Calculated properties

orthorhombic Ta$_{2}$W$_{3}$CN$_{4}$ in Amm2, orthorhombic / PET-OMat-S (machine-learned potential) / shear modulus (VRH average): 191.2 GPa / polycrystalline Young's modulus (Hill): 485.6 GPa / Hill-averaged Poisson ratio: 0.270 / aggregate compressional wave velocity V$_{P}$: 6.299 km s⁻¹ / transverse sound velocity v$_{t}$ of the polycrystalline aggregate: 3.535 km s⁻¹ / elastic Debye temperature θ$_{D}$: 532.2 K
monoclinic NiPdSi$_{2}$ in P2$_{1}$/m, monoclinic / SevenNet-l3i5 (machine-learned potential) / shear modulus (VRH average): 33.71 GPa / polycrystalline Young's modulus (Hill): 94.36 GPa
HfWO5 in C2 / MACE-MPA-0 (machine-learned potential) / shear modulus (VRH average): 64.92 GPa / polycrystalline Young's modulus (Hill): 165.2 GPa / Hill-averaged Poisson ratio: 0.272 / aggregate compressional wave velocity V$_{P}$: 5.000 km s⁻¹ / transverse sound velocity v$_{t}$ of the polycrystalline aggregate: 2.796 km s⁻¹ / elastic Debye temperature θ$_{D}$: 397.9 K
orthorhombic Mg$_{3}$ZnF$_{8}$ in Pmmm, orthorhombic / DFT (LDA) / shear modulus (VRH average): 46.41 GPa / polycrystalline Young's modulus (Hill): 122.3 GPa
trigonal TaVN$_{2}$ in P3m1, trigonal / PET-OMat-S (machine-learned potential) / shear modulus (VRH average): 34.34 GPa / polycrystalline Young's modulus (Hill): 97.96 GPa / elastic stiffness c11: 258.7 GPa / elastic stiffness c12: 192.3 GPa / elastic stiffness c13: 196.9 GPa / elastic stiffness c33: 322.2 GPa
rhombohedral Si$_{5}$Ge$_{3}$Sn$_{2}$ in R3m, rhombohedral / GFN1-xTB (tight binding) / shear modulus (VRH average): 31.07 GPa / polycrystalline Young's modulus (Hill): 81.48 GPa / elastic stiffness c11: 116.3 GPa / elastic stiffness c12: 50.38 GPa / elastic stiffness c13: 44.48 GPa / elastic stiffness c33: 136.5 GPa
monoclinic Sc$_{5}$AlN$_{6}$ in C2/m, monoclinic / PET-MAD-S 1.6+D3(BJ) (machine-learned potential) / shear modulus (VRH average): 170.6 GPa / polycrystalline Young's modulus (Hill): 403.7 GPa
hexagonal Mn$_{2}$SeTe in P$\bar{6}$m2, hexagonal / PET-OMat-S (machine-learned potential) / shear modulus (VRH average): 20.97 GPa / polycrystalline Young's modulus (Hill): 51.29 GPa / elastic stiffness c11: 58.05 GPa / elastic stiffness c12: 16.19 GPa / elastic stiffness c13: 17.50 GPa / elastic stiffness c33: 59.41 GPa
trigonal Tl$_{2}$TiF$_{6}$ in P$\bar{3}$m1, trigonal / DFT-PBE / shear modulus (VRH average): 4.97 GPa / polycrystalline Young's modulus (Hill): 13.90 GPa / elastic stiffness c11: 38.92 GPa / elastic stiffness c12: 23.30 GPa / elastic stiffness c13: 14.42 GPa
AlB5As6 in P-6m2 / PBE+D3(BJ) (remark: doubtful) / shear modulus (VRH average): 36.09 GPa / polycrystalline Young's modulus (Hill): 89.52 GPa / elastic stiffness c11: 286.6 GPa / elastic stiffness c12: 108.1 GPa / elastic stiffness c13: -0.93 GPa / elastic stiffness c33: 28.16 GPa
trigonal Ga$_{3}$As$_{2}$Sb in P3m1, trigonal / PET-OMAD-S (machine-learned potential) / shear modulus (VRH average): 34.05 GPa / polycrystalline Young's modulus (Hill): 85.05 GPa / elastic stiffness c11: 106.8 GPa / elastic stiffness c12: 33.12 GPa / elastic stiffness c13: 27.92 GPa / elastic stiffness c33: 116.8 GPa
zinc-blende GaSb / rev-vdW-DF2 / shear modulus (VRH average): 27.75 GPa / polycrystalline Young's modulus (Hill): 68.47 GPa / elastic stiffness c11: 69.51 GPa / elastic stiffness c12: 29.51 GPa / elastic stiffness c44: 34.56 GPa / Hill-averaged Poisson ratio: 0.234; vs lab value: shear modulus = 34.2 GPa (isotropic average of measured elastic constants), Young's modulus = 76 GPa (sphalerite), C11 = 88.5 GPa (ZnS type, single crystal, adiabatic), C12 = 40.27 GPa, C44 = 44.8 GPa (302 K, ultrasonic pulse-echo), Poisson's ratio = 0.3 (sphalerite)